Calculated properties

1. ZrTiN<sub>2</sub> (P4/mmm), (110)-oriented surface, 11.0 Å film: DFT (PBE) E<sub>vac</sub> − E<sub>F</sub> 2.38 eV
2. In<sub>5</sub>P<sub>4</sub>Sb (I-4m2), (100)-oriented surface, 6.4 Å film: DFT (PBEsol) (remark: doubtful) E<sub>vac</sub> − E<sub>F</sub> 4.65 eV
3. TiPt<sub>3</sub>, (111) thin film, about 9 Å thick, with Ni for the outermost Pt: DFT (PBE) E<sub>vac</sub> − E<sub>F</sub> 4.60 eV
4. Sr2CuO2I2, La substituting for Sr in a sheet, 25% La: PBE+D3(BJ) E<sub>vac</sub> − E<sub>F</sub> 4.37 eV
5. PdAu2 (Cmcm), (001) surface, 4.1 Å film: DFT (PBE) E<sub>vac</sub> − E<sub>F</sub> 5.33 eV
6. froodite (Bi<sub>2</sub>Pd), (001)-oriented surface, 16.8 Å film: DFT (PBE) E<sub>vac</sub> − E<sub>F</sub> 4.10 eV
7. bcc Mo, (110)-oriented surface, 6.7 Å film: DFT (r2SCAN) E<sub>vac</sub> − E<sub>F</sub> 4.70 eV [lab value: work function = 4.95 eV ((110) face)]
8. TiSSe (P3m1), two-dimensional structure, 2 layers: DFT-LDA (remark: doubtful) E<sub>vac</sub> − E<sub>F</sub> 5.70 eV
9. Sn2Pb3Si3 (P3m1), (11-20) surface, 6.6 Å film: DFT (r2SCAN) E<sub>vac</sub> − E<sub>F</sub> 4.34 eV
10. 3R-NbS2 (R3m), sheet, 2 layers: PBE+D3(BJ) E<sub>vac</sub> − E<sub>F</sub> 6.06 eV
11. TiCr<sub>2</sub>Si<sub>6</sub> (C222), (001)-oriented surface, 12.7 Å film: rVV10 (remark: doubtful) E<sub>vac</sub> − E<sub>F</sub> 4.58 eV
12. CuAuSn (I4/mmm), (001)-oriented surface, 6.5 Å film: DFT-LDA E<sub>vac</sub> − E<sub>F</sub> 4.72 eV
13. Li<sub>2</sub>AgAl (F-43m), (110)-oriented surface, 6.6 Å film: PBE+D4 E<sub>vac</sub> − E<sub>F</sub> 3.72 eV
14. bcc Fe (Im-3m), (110) surface, 5.9 Å film: DFT (PBEsol) E<sub>vac</sub> − E<sub>F</sub> 5.03 eV [lab value: work function = 5 eV (single crystal, (110) face, clean surface)]
15. Li<sub>2</sub>VAlO<sub>4</sub>, (100) thin film, about 10 Å thick (on the ordered crystal's own axes), with Cr for the outermost V: DFT (PBEsol) E<sub>vac</sub> − E<sub>F</sub> 3.24 eV
16. TiSe2, Bi substituting for Ti in a sheet, 14.3% Bi: DFT (PBEsol) E<sub>vac</sub> − E<sub>F</sub> 5.60 eV
17. Nb2WMo2 (C2/m), (110) surface, 8.5 Å film: DFT (PBE) E<sub>vac</sub> − E<sub>F</sub> 4.19 eV
18. PdNiSi (P-62m), (10-10)-oriented surface, 21.2 Å film: DFT (r2SCAN) E<sub>vac</sub> − E<sub>F</sub> 4.74 eV
19. corundum-type Rh<sub>2</sub>O<sub>3</sub>, (0001)-oriented surface, 4.7 Å film: DFT-LDA E<sub>vac</sub> − E<sub>F</sub> 5.45 eV
20. TiNiSi<sub>2</sub>, (100) thin film, about 8 Å thick (on the ordered crystal's own axes), with Nb for the outermost Ti: DFT (PBEsol) E<sub>vac</sub> − E<sub>F</sub> 4.44 eV
21. HfPtSi<sub>2</sub> (Pmn2<sub>1</sub>), (100)-oriented surface, 8.2 Å film: revPBE E<sub>vac</sub> − E<sub>F</sub> 4.03 eV
22. Pt<sub>2</sub>SiGe (Pmc2<sub>1</sub>), (010)-oriented surface, 12.2 Å film: rev-vdW-DF2 E<sub>vac</sub> − E<sub>F</sub> 4.69 eV
23. TiAl (Pmmm), (110)-oriented surface, 9.5 Å film: AM05 E<sub>vac</sub> − E<sub>F</sub> 3.91 eV
24. MgSb<sub>2</sub> (P2<sub>1</sub>/m), (010)-oriented surface, 8.1 Å film: DFT (PBEsol) E<sub>vac</sub> − E<sub>F</sub> 4.11 eV